Relaxed structures from a DFT study of interstitial K in MgAl2O4 (Fd-3m)

They can include metastable forms and reference structures, such as a clean host or a free molecule. Learned potentials proposed many of the starting structures, and made any amorphous part.

A periodic cell (Al24KMg12O48, charge +1), relaxed in r2SCAN with forces of up to 0.19 eV/Å left:
85
Lattice="-8.0847 -4.0424 4.0424 -4.0424 4.0424 8.0847 -4.0424 8.0847 -4.0424" pbc="T T T"
Al -4.005 6.09 -2.069
Al -5.986 8.129 -1.994
O -5.892 6.245 -1.902
O -4.187 6.206 -0.197
O -9.959 3.919 -0.09
O -5.914 7.985 -0.095
Al -1.989 1.969 -0.026
Al -8.037 4.029 -0.004
Al -6.059 6.091 -0.014
O -3.892 1.867 0.1
O -6.113 4.162 0.087
O -7.936 5.942 0.104
Mg -7.014 0.979 1.001
Mg -11.087 5.085 1.017
Mg -7.018 9.128 0.989
O -3.879 0.089 1.911
O -10.185 1.893 1.921
O -2.094 1.907 1.898
O -7.913 4.149 1.885
O -6.113 5.936 1.89
Al -10.095 -0.002 2.022
Al -4.018 1.969 2.003
Al -6.013 4.041 1.981
Al -8.026 6.051 2.013
Al -10.008 8.064 1.97
O -8.186 -0.106 2.118
O -5.892 2.142 2.087
O -12.172 3.941 2.119
O -4.001 3.94 2.093
O -8.123 7.962 2.116
O -9.939 6.162 2.156
Mg -4.99 -1.042 3.01
Mg -9.011 3.005 2.97
Mg -5.063 7.048 3.065
K -12.272 7.666 3.848
O -8.168 -1.905 3.908
O -4.127 2.137 3.909
O -5.917 3.936 3.89
O -8.12 6.145 3.929
O -9.984 -0.104 4.033
Al -7.996 0.007 3.961
Al -6.005 2.008 4.004
Al -12.072 3.974 4.046
O -9.914 7.968 3.951
Al -8.037 8.071 4.039
O -6.091 0.098 4.101
O -7.886 1.925 4.088
Al -4.075 4.05 4.081
Al -9.984 5.932 4.08
O -7.929 9.984 4.139
O -10.089 4.002 4.197
O -6.147 8.191 4.163
O -11.823 5.683 4.295
Mg -11.209 1.185 4.909
Mg -7.033 5.021 5.062
Mg -10.965 9.17 5.154
O -7.932 0.133 5.779
O -6.107 1.886 5.927
Al -7.99 2.024 6.007
O -11.921 4.004 6.03
O -3.935 4.141 5.986
O -10.106 5.871 6.011
O -7.947 8.204 5.963
Al -10.038 3.974 6.081
Al -12.037 5.933 6.134
Al -14.151 8.064 6.112
Mg -9.895 -0.282 6.226
O -9.932 1.954 6.189
O -8.137 3.871 6.181
O -13.963 6.162 6.179
O -5.947 6.184 6.185
O -12.169 7.969 6.205
Mg -5.024 3 7.088
Mg -9.034 7.056 7.084
O -8.133 2.086 7.987
O -9.938 3.872 7.981
O -12.189 6.146 7.998
Al -10.113 2.025 8.131
Al -8.022 3.995 8.097
Al -14.105 6.051 8.092
O -10.341 0.134 8.188
O -12.031 1.925 8.233
O -6.123 4.131 8.198
O -10.193 1.887 10.013
Al -12.115 2.008 10.115

A periodic cell (Al24KMg12O48, charge -1), relaxed in r2SCAN with forces of up to 0.20 eV/Å left:
85
Lattice="-8.0847 -4.0424 4.0424 -4.0424 4.0424 8.0847 -4.0424 8.0847 -4.0424" pbc="T T T"
Al -4.036 6.08 -2.052
O -5.9 6.147 -2.023
Al -6.045 8.063 -2.028
Mg -4.981 2.991 -0.787
O -4.209 6.048 -0.18
O -6.008 7.812 -0.173
O -9.963 3.972 -0.094
O -7.846 5.883 -0.072
Al -6.04 5.963 -0.122
Al -2.021 2.022 0.004
Al -8.07 4.037 -0.03
O -6.187 4.093 0.104
O -3.889 1.85 0.189
Mg -6.807 9.265 0.813
Mg -11.132 5.081 0.858
Mg -7.071 1.01 1.001
O -9.753 6.392 1.406
O -6.085 5.94 1.772
Al -7.97 6.166 1.796
O -3.926 0.084 1.948
O -10.239 1.917 1.948
O -2.124 1.9 1.921
O -7.995 4.216 1.909
O -8.076 8.199 1.873
Al -4.035 2.014 2.043
Al -6.066 4.076 2.002
O -8.223 -0.079 2.115
O -5.96 2.184 2.098
O -12.191 3.975 2.148
O -4.136 3.955 2.108
Mg -5.065 -1.03 3.12
Mg -9.103 3.051 3.068
Mg -5.154 7.02 3.082
K -10.648 5.812 3.347
O -7.775 6.469 3.594
Al -7.882 8.327 3.685
O -8.225 -1.862 3.915
O -10.025 -0.101 3.936
O -4.147 2.187 3.907
O -5.965 3.97 3.916
O -9.758 8.02 3.867
Al -8.093 0.039 4.009
O -6.212 0.261 3.992
Al -6.088 2.086 4.002
Al -4.056 4.078 4.037
O -7.928 10.1 4.148
O -8.01 1.924 4.189
Al -12.254 3.892 4.185
O -6.098 8.322 4.157
O -10.404 3.716 4.31
O -12.687 5.779 4.325
Al -8.977 6.545 4.978
Mg -11.053 8.995 5.039
Mg -11.089 1.095 5.054
Mg -7.117 4.995 5.127
Al -5.929 0.069 5.863
O -6.154 1.917 5.924
O -8.024 8.156 5.889
O -7.895 0.041 5.973
O -3.963 4.188 5.971
Al -6.084 8.082 6.049
Al -8.071 1.953 6.125
Al -10.067 4.038 6.071
O -12.07 4.105 6.078
Al -12.264 6.032 6.103
O -10.426 6.079 6.053
O -12.289 7.965 6.14
O -5.936 6.183 6.168
O -9.958 2.028 6.288
O -8.115 3.763 6.285
O -14.14 6.228 6.315
Mg -9.193 -0.957 7.077
Mg -5.065 3.042 7.05
O -9.966 3.926 7.998
O -12.254 6.213 8.037
Al -10.098 2.019 8.132
O -8.175 2.049 8.064
Al -8.056 3.975 8.136
O -10.26 0.121 8.243
O -12.034 1.927 8.209
O -6.135 4.15 8.213
Al -14.105 6.152 8.162
O -10.246 1.937 10.031
Al -10.131 0.02 10.133
Al -12.146 2.05 10.097

A periodic cell (Al24KMg12O48, atomic moments summing to 0.5 μB), relaxed in r2SCAN with forces of up to 0.18 eV/Å left:
85
Lattice="-8.0847 -4.0424 4.0424 -4.0424 4.0424 8.0847 -4.0424 8.0847 -4.0424" pbc="T T T"
Al -4.041 6.084 -2.046
O -5.896 6.152 -2.008
Al -6.047 8.063 -2.029
Mg -5.003 2.992 -0.684
O -4.2 6.061 -0.161
O -5.991 7.825 -0.167
O -9.952 3.954 -0.097
O -7.854 5.887 -0.065
Al -6.044 5.987 -0.098
Al -2.014 2.01 0.007
Al -8.071 4.038 -0.025
O -6.199 4.122 0.132
O -3.879 1.838 0.184
Mg -6.812 9.258 0.807
Mg -11.131 5.068 0.852
Mg -7.068 0.997 1.022
O -9.778 6.393 1.398
O -6.125 5.96 1.822
Al -8.005 6.143 1.801
O -3.925 0.08 1.943
O -10.25 1.877 1.935
O -2.118 1.894 1.923
O -8.013 4.209 1.918
O -8.081 8.153 1.872
Al -4.029 2.004 2.049
Al -6.074 4.084 2.019
O -8.234 -0.092 2.108
O -5.957 2.19 2.087
O -4.142 3.952 2.104
O -12.176 3.971 2.151
Mg -9.12 3.018 3.043
Mg -5.067 -1.028 3.117
Mg -5.102 7.025 3.072
K -10.581 5.825 3.375
Al -7.879 8.34 3.63
O -7.931 6.378 3.672
O -8.226 -1.871 3.908
O -10.025 -0.112 3.931
O -4.148 2.183 3.909
O -5.966 3.973 3.915
O -9.761 8.066 3.908
Al -8.097 0.033 4.004
O -6.217 0.266 3.979
Al -6.089 2.091 3.99
Al -4.046 4.07 4.035
O -6.134 8.271 4.145
O -7.924 10.081 4.146
O -8.014 1.927 4.177
Al -12.227 3.91 4.162
O -10.356 3.751 4.311
O -12.635 5.785 4.32
Mg -11.086 9.059 5.04
Mg -11.086 1.07 5.055
Mg -7.1 5.036 5.08
Al -9.003 6.772 5.053
Al -5.958 0.075 5.832
O -6.161 1.93 5.913
O -8.061 8.124 5.949
O -7.894 0.054 5.964
O -3.949 4.178 5.967
O -10.321 6.044 6.037
Al -8.078 1.986 6.092
Al -10.117 3.971 6.098
O -12.04 4.115 6.073
Al -12.229 6.032 6.094
O -12.255 7.946 6.136
Al -14.162 8.089 6.086
Al -6.085 8.06 6.055
O -8.182 3.851 6.212
O -5.948 6.174 6.163
O -9.969 2.032 6.28
O -14.123 6.202 6.308
Mg -5.06 3.042 7.046
Mg -9.172 -0.964 7.07
O -8.166 2.092 8.014
O -9.974 3.92 8.004
O -12.233 6.194 8.022
Al -10.091 2.009 8.135
Al -8.064 3.992 8.12
O -10.242 0.112 8.238
O -12.021 1.917 8.211
O -6.141 4.141 8.202
Al -14.095 6.134 8.152
O -10.229 1.921 10.028
Al -12.139 2.036 10.097

A periodic cell (Al52KMg26O104, charge +1), relaxed in r2SCAN:
183
Lattice="12.1271 4.0424 0 4.0424 0 12.1271 0 -12.1271 4.0424" pbc="T T T"
Mg 9.111 1.004 1.021
O 1.884 -2.131 1.916
O 10.006 -2.127 1.901
O 4.15 0.079 1.911
O 12.198 0.121 1.939
Al 8.114 -2.01 2.035
Al 6.078 0.008 2.041
Al 12.087 2.044 2.037
Al 1.977 -4.044 2.056
O 7.994 -0.104 2.141
O 10.193 2.148 2.144
O 3.956 -4.139 2.152
O 6.225 -1.873 2.182
Mg 7.084 -5.044 3.045
Mg 3.005 -1.002 3.037
Mg 11.105 -1.025 3.049
O 3.94 -5.968 3.946
O 12.011 -5.958 3.918
O 2.128 -4.161 3.931
O 10.218 -4.149 3.923
O 11.998 2.15 3.933
O 6.196 -8.242 3.962
Al 2.026 -6.079 4.035
Al 10.095 -6.058 4.041
Al 4.045 -4.044 4.033
Al 12.131 -4.045 4.026
O 7.992 -1.905 3.95
O 6.185 -0.102 3.952
Al 8.099 0.005 4.044
Al 10.091 2.034 4.047
Al 8.089 -8.103 4.058
O 1.914 -7.985 4.136
O 4.151 -2.122 4.129
O 12.25 -2.137 4.136
Al 6.08 -2.006 4.068
O 1.884 0.127 4.132
O 10.004 0.115 4.147
O 4.152 -10.266 4.159
O 9.984 -7.961 4.169
O 8.184 -6.174 4.16
O 5.951 -3.919 4.155
O 8.192 1.909 4.151
Mg 0.99 -11.121 5.045
Mg 5.066 -7.102 5.048
Mg 9.104 -3.033 5.05
Mg 5.051 1.029 5.037
Mg 13.115 1.007 5.025
O 1.918 -6.187 5.937
O 12.244 -3.937 5.934
O 8.207 0.109 5.941
O 9.999 1.899 5.946
O 5.952 -10.238 5.96
Al 2.025 -8.095 6.047
O 8.18 -7.967 5.962
O 9.978 -6.155 5.951
O 4.132 -3.913 5.952
O 5.921 -2.123 5.971
Al 3.992 -1.982 5.997
Al 12.139 -2.028 6.045
Al 4.037 -10.127 6.058
Al 10.087 -8.068 6.078
Al 8.071 -6.065 6.053
Al 6.028 -4.03 6.058
O 2.082 -1.884 6.119
O 3.895 -0.07 6.126
Al 10.117 0 6.05
Al 8.086 2.004 6.054
O 2.125 -10.007 6.155
O 3.937 -8.214 6.161
O 11.996 -8.175 6.18
O 6.145 -5.931 6.178
O 7.934 -4.132 6.159
O 10.236 -1.912 6.15
O 12.03 -0.116 6.161
Mg 11.128 -5.054 7.047
Mg 7.066 -0.976 7.038
Mg 7.078 -9.112 7.071
Mg 3.032 -5.076 7.052
O 3.828 -1.821 7.863
O 3.921 -10.005 7.959
O 2.133 -8.199 7.958
O 10.19 -8.173 7.986
O 7.958 -5.934 7.951
Al 8.122 -4.013 7.998
Al 10.127 -2.008 8.048
O 12.034 -1.915 7.958
O 10.235 -0.112 7.963
Al 3.987 0.047 8.039
Al 14.095 2.048 8.035
Al 2.006 -10.102 8.069
Al 4.044 -8.11 8.074
Al 12.1 -8.064 8.083
Al 6.055 -6.115 8.054
O 6.123 -4.133 8.067
O 8.217 -2.081 8.123
Al 12.141 -0.011 8.067
O 5.961 -7.994 8.196
O 4.146 -6.2 8.181
O 12.221 -6.156 8.19
O 10.022 -3.918 8.156
O 5.911 0.08 8.183
O 14.066 0.117 8.168
O 12.241 1.888 8.19
Mg 4.87 -2.85 8.917
Mg 9.056 -7.051 9.123
Mg 13.145 -3.038 9.078
Mg 9.113 0.986 9.1
O 8.159 -3.863 9.812
O 4.157 -7.995 9.995
O 12.213 -7.954 9.982
O 5.947 -6.18 9.985
O 14.021 -6.155 9.978
O 10 -2.126 9.974
Al 8.108 -1.978 10.031
O 4.125 0.084 9.968
O 12.261 0.089 9.977
O 14.067 1.898 9.964
Al 6.092 -8.087 10.133
Al 14.116 -8.059 10.077
Al 4.02 -6.12 10.094
Al 12.119 -6.055 10.098
Al 10.142 -4.035 10.063
Al 6.027 -0.002 10.081
Al 14.156 -0.002 10.065
Al 12.146 1.992 10.115
O 6.173 -10.012 10.218
O 7.992 -8.236 10.234
O 10.196 -5.938 10.244
Mg 6.203 -4.305 10.245
O 4.033 -4.142 10.17
O 12.019 -4.144 10.211
O 6.139 -2.028 10.187
O 14.273 -1.901 10.189
O 7.937 -0.131 10.194
O 10.248 2.062 10.246
Mg 3.017 -9.099 11.108
Mg 11.151 -9.139 11.082
Mg 11.133 -1.012 11.104
Mg 15.11 3.058 11.114
K 7.88 -4.488 11.919
O 7.967 -10.066 12.019
O 6.184 -8.239 12.035
O 14.207 -8.164 11.985
O 12.024 -5.957 12.017
O 3.912 -5.946 12.003
O 10.237 -4.128 12.042
O 7.957 -1.93 12.005
O 6.142 -0.13 11.986
O 14.251 -0.102 11.976
O 12.039 2.101 12.03
Al 6.048 -10.124 12.119
Al 12.122 -4.039 12.134
Al 14.142 -2.029 12.115
Al 8.082 -0.026 12.129
Al 10.12 1.983 12.139
O 4.135 -10.212 12.229
Al 8.125 -8.214 12.17
Al 10.17 -6.199 12.172
Al 3.96 -4.021 12.167
O 5.772 -3.868 12.204
O 14.031 -3.931 12.227
O 12.243 -2.122 12.238
Al 5.985 -1.981 12.152
O 9.996 0.068 12.246
O 10.096 -8.106 12.29
O 4.078 -2.085 12.259
O 8.333 -6.477 12.378
Mg 5.076 -7.064 13.107
Mg 13.117 -7.08 13.153
Mg 9.182 -2.915 13.229
O 5.93 -10.245 14.03
O 12.241 -3.922 14.044
Al 4.028 -10.107 14.14
O 8.245 -8.111 14.138
O 10.058 -6.243 14.1
Al 14.154 -4.042 14.14
O 3.937 -8.193 14.239
Al 10.14 -8.16 14.182
Al 8.132 -6.205 14.214
O 6.204 -5.951 14.242
O 12.05 -8.237 14.286
O 14.25 -5.955 14.254
Mg 7.048 -9.166 15.189

A periodic cell (Al24KMg12O48, net moment 1 μB), relaxed in HSE06 with forces of up to 0.17 eV/Å left:
85
Lattice="-8.0847 -4.0424 4.0424 -4.0424 4.0424 8.0847 -4.0424 8.0847 -4.0424" pbc="T T T"
Al -4.006 6.092 -2.065
Al -5.987 8.129 -1.995
O -5.894 6.247 -1.902
O -4.185 6.205 -0.193
O -9.959 3.918 -0.092
O -5.911 7.986 -0.099
Al -1.991 1.971 -0.028
Al -8.038 4.03 -0.005
Al -6.057 6.091 -0.014
O -3.891 1.864 0.101
O -6.117 4.162 0.087
O -7.934 5.945 0.104
Mg -7.014 0.979 1.002
Mg -11.087 5.084 1.018
Mg -7.016 9.126 0.989
O -3.878 0.092 1.911
O -10.189 1.896 1.916
O -2.098 1.908 1.894
O -7.915 4.15 1.883
O -6.118 5.938 1.888
Al -10.098 0.001 2.019
Al -4.02 1.971 2.001
Al -6.015 4.043 1.979
Al -8.029 6.05 2.012
Al -10.003 8.065 1.965
O -8.19 -0.105 2.123
O -5.889 2.145 2.086
O -12.175 3.944 2.123
O -4.002 3.939 2.093
O -8.126 7.961 2.117
O -9.941 6.164 2.157
Mg -4.992 -1.042 3.007
Mg -9.01 3.003 2.971
Mg -5.063 7.045 3.066
K -12.275 7.662 3.844
O -8.17 -1.905 3.908
O -4.126 2.137 3.907
O -5.911 3.938 3.887
O -8.121 6.147 3.927
O -9.912 7.967 3.947
O -9.983 -0.103 4.032
Al -7.997 0.009 3.961
Al -6.002 2.01 4.001
Al -8.04 8.073 4.039
O -6.093 0.1 4.1
O -7.879 1.925 4.088
Al -12.067 3.97 4.051
Al -4.073 4.051 4.079
Al -9.98 5.925 4.085
O -7.93 9.987 4.142
O -10.085 3.999 4.201
O -6.151 8.192 4.161
O -11.813 5.671 4.305
Mg -11.207 1.19 4.912
Mg -7.032 5.022 5.063
Mg -10.96 9.17 5.159
O -7.931 0.138 5.772
O -6.107 1.884 5.922
Al -7.986 2.026 6.004
O -11.918 3.998 6.034
O -3.934 4.142 5.983
O -10.105 5.864 6.013
O -7.947 8.205 5.959
Al -10.036 3.972 6.083
Al -12.034 5.925 6.139
Al -14.154 8.064 6.116
Mg -9.904 -0.279 6.216
O -9.924 1.952 6.194
O -8.137 3.868 6.184
O -13.961 6.163 6.178
O -5.948 6.188 6.188
O -12.171 7.967 6.207
Mg -5.027 3.001 7.084
Mg -9.035 7.055 7.084
O -8.13 2.088 7.989
O -9.935 3.867 7.982
O -12.192 6.147 7.998
Al -10.115 2.025 8.132
Al -8.021 3.994 8.098
Al -14.107 6.05 8.09
O -10.347 0.138 8.189
O -12.031 1.924 8.24
O -6.123 4.135 8.199
O -10.197 1.884 10.012
Al -12.118 2.01 10.117

A periodic cell (Al24KMg12O48, net moment 1 μB), relaxed in HSE06:
85
Lattice="-8.0847 -4.0424 4.0424 -4.0424 4.0424 8.0847 -4.0424 8.0847 -4.0424" pbc="T T T"
Al -4.042 6.082 -2.046
O -5.896 6.155 -2.007
Al -6.044 8.064 -2.031
Mg -5.012 2.986 -0.672
O -4.201 6.066 -0.159
O -5.991 7.828 -0.168
O -9.955 3.953 -0.099
O -7.853 5.887 -0.063
Al -6.043 5.988 -0.097
Al -2.011 2.011 0.007
Al -8.073 4.036 -0.024
O -6.201 4.123 0.137
O -3.877 1.837 0.189
Mg -6.811 9.259 0.81
Mg -11.131 5.068 0.85
Mg -7.067 0.995 1.021
O -9.777 6.394 1.401
O -6.129 5.961 1.824
Al -8.007 6.141 1.803
O -3.922 0.081 1.942
O -10.251 1.875 1.934
O -2.119 1.895 1.921
O -8.015 4.209 1.917
O -8.083 8.155 1.868
Al -6.075 4.085 2.021
O -8.235 -0.092 2.109
Al -4.028 2.005 2.051
O -5.957 2.19 2.088
O -12.176 3.968 2.149
O -4.144 3.952 2.107
Mg -9.12 3.015 3.044
Mg -5.065 -1.029 3.115
Mg -5.099 7.027 3.072
K -10.575 5.826 3.38
Al -7.881 8.343 3.623
O -7.935 6.38 3.676
O -8.224 -1.87 3.906
O -10.024 -0.113 3.931
O -4.148 2.183 3.909
O -5.964 3.97 3.915
O -9.756 8.07 3.913
Al -8.099 0.034 4.005
O -6.218 0.267 3.976
Al -6.09 2.092 3.988
Al -4.046 4.07 4.034
O -6.138 8.268 4.145
O -7.923 10.082 4.143
O -8.013 1.924 4.177
Al -12.227 3.912 4.16
O -10.357 3.753 4.311
O -12.629 5.785 4.318
Mg -11.084 9.059 5.04
Mg -11.089 1.068 5.054
Mg -7.094 5.03 5.086
Al -9.008 6.779 5.051
Al -5.959 0.075 5.824
O -6.162 1.928 5.91
O -7.892 0.055 5.963
O -3.948 4.179 5.966
O -10.317 6.049 6.038
O -8.065 8.12 5.953
Al -8.078 1.984 6.093
Al -10.117 3.966 6.094
O -12.038 4.116 6.071
Al -12.228 6.036 6.09
O -12.257 7.949 6.138
Al -14.161 8.089 6.084
Al -6.087 8.059 6.057
O -8.184 3.847 6.213
O -5.945 6.175 6.165
O -9.969 2.031 6.282
O -14.12 6.206 6.307
Mg -5.061 3.041 7.044
Mg -9.172 -0.964 7.07
O -8.168 2.091 8.014
O -9.972 3.919 7.999
O -12.233 6.193 8.019
Al -10.091 2.008 8.135
Al -8.063 3.99 8.121
Al -14.096 6.132 8.15
O -10.243 0.113 8.238
O -12.02 1.916 8.211
O -6.142 4.143 8.2
O -10.23 1.92 10.028
Al -12.139 2.036 10.096

A periodic cell (Al24KMg12O48, net moment 1 μB), relaxed in DD-RSH-CAM with forces of up to 0.16 eV/Å left:
85
Lattice="-8.0847 -4.0424 4.0424 -4.0424 4.0424 8.0847 -4.0424 8.0847 -4.0424" pbc="T T T"
Al -4.046 6.083 -2.046
O -5.894 6.161 -1.996
Al -6.044 8.065 -2.032
Mg -5.016 2.985 -0.667
O -4.209 6.074 -0.158
O -5.985 7.831 -0.171
O -9.952 3.953 -0.107
Al -6.046 5.995 -0.087
Al -2.01 2.013 0.006
Al -8.072 4.04 -0.023
O -7.851 5.889 -0.047
O -6.2 4.127 0.144
O -3.878 1.842 0.193
Mg -11.12 5.074 0.841
Mg -6.819 9.251 0.821
Mg -7.07 0.998 1.015
O -9.771 6.402 1.417
O -6.138 5.957 1.832
Al -8.008 6.137 1.813
O -3.917 0.085 1.932
O -10.257 1.87 1.924
O -2.122 1.892 1.915
O -8.012 4.207 1.914
O -8.089 8.157 1.887
Al -4.025 2.005 2.048
Al -6.077 4.083 2.024
O -8.233 -0.095 2.111
O -5.952 2.189 2.092
O -4.15 3.948 2.11
O -12.183 3.964 2.145
Mg -5.062 -1.031 3.11
Mg -9.127 3.001 3.051
Mg -5.093 7.032 3.07
K -10.571 5.825 3.39
Al -7.883 8.344 3.629
O -7.95 6.396 3.684
O -8.222 -1.87 3.901
O -10.015 -0.115 3.924
O -4.143 2.184 3.899
O -5.961 3.96 3.915
O -9.744 8.072 3.936
Al -8.095 0.031 4.002
O -6.214 0.265 3.984
Al -6.086 2.085 3.985
Al -4.046 4.066 4.032
O -6.145 8.274 4.14
O -7.919 10.075 4.141
O -8.007 1.915 4.176
Al -12.231 3.913 4.158
O -10.367 3.744 4.314
O -12.625 5.781 4.322
Mg -11.087 9.077 5.046
Mg -11.092 1.062 5.05
Mg -7.084 5.027 5.097
Al -9.003 6.793 5.058
Al -5.959 0.076 5.819
O -6.162 1.921 5.902
O -7.891 0.057 5.958
O -3.945 4.18 5.961
O -10.314 6.058 6.024
O -8.062 8.119 5.954
Al -8.078 1.981 6.09
Al -10.12 3.954 6.088
O -12.034 4.121 6.066
Al -12.227 6.042 6.085
O -12.26 7.953 6.144
Al -6.082 8.058 6.053
O -8.188 3.833 6.214
O -5.934 6.179 6.168
O -9.969 2.03 6.28
O -14.111 6.214 6.302
Mg -5.06 3.042 7.043
Mg -9.181 -0.973 7.074
O -8.172 2.096 8.009
O -9.975 3.913 7.99
O -12.239 6.2 8.012
Al -10.093 2.005 8.128
Al -8.068 3.993 8.116
Al -14.099 6.134 8.139
O -10.248 0.115 8.238
O -12.02 1.908 8.214
O -6.149 4.147 8.2
O -10.233 1.915 10.019
Al -10.117 0.005 10.122
Al -12.137 2.034 10.094

A periodic cell (Al24KMg12O48, charge -1), relaxed in DD-RSH-CAM with forces of up to 0.18 eV/Å left:
85
Lattice="-8.0847 -4.0424 4.0424 -4.0424 4.0424 8.0847 -4.0424 8.0847 -4.0424" pbc="T T T"
Al -4.038 6.071 -2.051
O -5.894 6.151 -2.013
Al -6.039 8.063 -2.032
Mg -5.005 2.975 -0.777
O -4.213 6.064 -0.172
O -5.997 7.815 -0.177
O -9.962 3.969 -0.096
O -7.842 5.885 -0.059
Al -6.038 5.97 -0.113
Al -2.019 2.022 0.005
Al -8.071 4.037 -0.027
O -6.19 4.101 0.116
O -3.887 1.853 0.195
Mg -6.806 9.265 0.818
Mg -11.124 5.086 0.852
Mg -7.076 1.01 1
O -9.746 6.4 1.418
O -6.1 5.939 1.778
Al -7.975 6.162 1.8
O -3.917 0.086 1.936
O -10.244 1.91 1.944
O -2.127 1.899 1.913
O -7.989 4.215 1.904
O -8.083 8.219 1.869
Al -4.031 2.014 2.04
Al -6.067 4.076 2.005
O -8.228 -0.083 2.117
O -5.955 2.183 2.101
O -12.198 3.965 2.145
O -4.144 3.953 2.115
Mg -5.058 -1.03 3.109
Mg -9.11 3.039 3.075
Mg -5.142 7.026 3.079
K -10.642 5.822 3.359
O -7.806 6.492 3.579
Al -7.887 8.329 3.665
O -8.223 -1.858 3.91
O -10.015 -0.106 3.932
O -4.141 2.191 3.894
O -5.96 3.958 3.917
O -9.747 8.024 3.89
Al -8.094 0.039 4.007
O -6.212 0.261 3.992
Al -6.086 2.082 3.996
Al -4.057 4.075 4.036
O -7.922 10.087 4.145
O -8.005 1.914 4.189
Al -12.253 3.896 4.189
O -6.111 8.322 4.153
O -10.406 3.725 4.316
O -12.682 5.778 4.327
Al -8.963 6.579 4.976
Mg -11.054 9.005 5.048
Mg -11.094 1.083 5.051
Mg -7.108 4.979 5.157
Al -5.924 0.073 5.843
O -6.157 1.908 5.915
O -8.017 8.153 5.908
O -7.891 0.048 5.967
O -3.958 4.189 5.969
O -10.427 6.091 6.034
Al -6.089 8.081 6.049
Al -8.073 1.945 6.125
Al -10.073 4.023 6.069
O -12.067 4.112 6.072
Al -12.258 6.043 6.094
O -5.923 6.187 6.178
O -12.296 7.972 6.15
O -9.961 2.025 6.29
O -8.123 3.742 6.292
O -14.127 6.237 6.316
Mg -5.061 3.037 7.049
Mg -9.201 -0.961 7.078
O -9.966 3.921 7.987
O -12.258 6.217 8.029
Al -10.099 2.013 8.128
O -8.184 2.046 8.064
Al -8.057 3.969 8.134
O -10.266 0.123 8.247
O -12.032 1.919 8.215
O -6.142 4.151 8.211
Al -14.106 6.15 8.157
O -10.252 1.93 10.026
Al -10.128 0.02 10.134
Al -12.146 2.046 10.096

A periodic cell (Al24KMg12O48, net moment 1 μB), relaxed in DD-RSH-CAM with forces of up to 0.13 eV/Å left:
85
Lattice="-8.0847 -4.0424 4.0424 -4.0424 4.0424 8.0847 -4.0424 8.0847 -4.0424" pbc="T T T"
Al -4.001 6.093 -2.065
Al -5.99 8.126 -1.998
O -5.886 6.245 -1.894
O -4.184 6.216 -0.192
O -9.954 3.916 -0.1
O -5.908 7.983 -0.105
Al -1.998 1.969 -0.03
Al -8.035 4.032 -0.009
Al -6.056 6.093 -0.009
O -3.894 1.854 0.097
O -6.118 4.166 0.095
O -7.93 5.944 0.108
Mg -7.015 0.979 1.002
Mg -11.088 5.079 1.019
Mg -7.016 9.122 0.988
O -3.878 0.094 1.905
O -10.188 1.891 1.911
O -2.113 1.907 1.878
O -7.912 4.154 1.879
O -6.123 5.934 1.889
Al -4.022 1.969 1.993
Al -6.018 4.044 1.981
Al -8.031 6.052 2.013
Al -10.001 8.068 1.966
O -8.192 -0.108 2.132
O -5.882 2.149 2.09
O -12.182 3.941 2.126
O -3.996 3.933 2.095
O -8.134 7.959 2.122
O -9.94 6.168 2.159
Mg -4.994 -1.041 3.01
Mg -9.01 3.002 2.975
Mg -5.059 7.045 3.067
K -12.277 7.654 3.842
O -8.175 -1.905 3.904
O -4.13 2.138 3.901
O -5.901 3.935 3.884
O -8.129 6.147 3.926
O -9.91 7.969 3.946
O -9.982 -0.109 4.038
Al -7.999 0.01 3.966
Al -6 2.009 4.001
Al -8.043 8.074 4.041
O -6.097 0.101 4.108
O -7.872 1.925 4.088
Al -12.068 3.981 4.051
Al -4.068 4.052 4.078
Al -9.978 5.925 4.09
O -7.926 9.986 4.146
O -10.083 4.005 4.205
O -6.156 8.196 4.164
O -11.801 5.673 4.318
Mg -11.21 1.189 4.909
Mg -7.032 5.021 5.061
Mg -10.959 9.177 5.16
O -7.934 0.147 5.769
O -6.112 1.882 5.919
Al -7.989 2.022 6.002
O -11.914 4.006 6.036
O -3.926 4.143 5.98
O -10.103 5.859 6.016
O -7.939 8.208 5.959
Al -10.036 3.975 6.082
Al -12.03 5.925 6.141
Al -14.153 8.068 6.117
Mg -9.908 -0.289 6.211
O -9.926 1.949 6.194
O -8.142 3.857 6.185
O -13.96 6.168 6.178
O -5.944 6.191 6.194
O -12.173 7.969 6.209
Mg -5.024 3.002 7.083
Mg -9.034 7.055 7.085
O -8.131 2.088 7.988
O -9.934 3.857 7.977
O -12.193 6.147 7.99
Al -10.117 2.022 8.13
Al -8.023 3.988 8.096
Al -14.106 6.052 8.088
O -10.35 0.148 8.185
O -12.03 1.925 8.247
O -6.129 4.136 8.198
O -10.2 1.882 10.007
Al -12.118 2.009 10.119
Al -14.138 4.044 10.101
